Calculated properties

Formula	Symmetry	Functional	Remark	Cell length a [Å]	Unit-cell parameter b [Å]	c-axis length [Å]	experimental value
orthorhombic CsPbBr3	Pnma	LDA	it relaxed far from the starting structure	8.365	11.484	7.595	a = 8.261 Å (powder XRD, on the paper's own axes)
perovskite YTiO3	Pnma	rVV10	-	5.733	7.704	5.355	a = 5.689, b = 7.609, c = 5.335 Å (293 K, diffraction, on the paper's own axes)